How well do first-principles methods describe TbAuIn (P-62m)?

Volume: lab: 22.49 Å³/atom (diffraction) | calculated: DFT (r2SCAN) 22.81 Å³/atom; DFT-PBE 23.36 Å³/atom